* scheelite-type yttrium chromate(V), -1% (001) biaxial strain: PET-OMat-S (machine-learned potential) E_strained − E_unstrained 1.944 meV/atom, half-trace of the in-plane stress tensor (compression negative) -2.678 GPa
* TaVO5 (Cmmm): LDA (remark: doubtful: it includes the strain energy of another functional's geometry) formation energy per atom -2.63 eV per atom
* face-centered cubic palladium, -1% (001) biaxial strain: GGA-PBEsol ρ 12.22 g cm⁻³, average nearest-neighbor distance 2.713 Å, shortest Pd nearest-neighbour distance 2.713 Å, largest Pd–ligand distance in the first coordination shell 2.747 Å, (001) out-of-plane strain 1.458 % [expt.: unstrained Pd (fcc, Fm-3m): density = 11.97 g/cm³]
* Pb2TiSnO6 (Pmm2), -0.75% biaxial strain in the (001) plane: GGA-PBEsol atomic volume 13.1 Å^3/atom
* KScZr₂O₆ (Amm2): r²SCAN formation energy per atom -3.35 eV per atom
* 2H-WS2 (P63/mmc), -2.25% uniaxial strain along [11-20]: GFN1-xTB (tight binding) (remark: doubtful: it relaxed to a cell whose proportions differ from the given one's by over 8%) atomic volume 16.8 Å^3/atom [expt.: unstrained WS2 (P63/mmc): volume = 17.68 Å³/atom (diffraction)]
* Co₄GeSi (Pmc2₁), ferromagnetic configuration: rVV10 theoretical bandgap energy 0.00 eV
* Ge₂SSe (Pmn2₁), -1.2% (010) biaxial strain: rev-vdW-DF2 largest Se–ligand distance in the first coordination shell 2.599 Å, (010) out-of-plane strain 0.449 %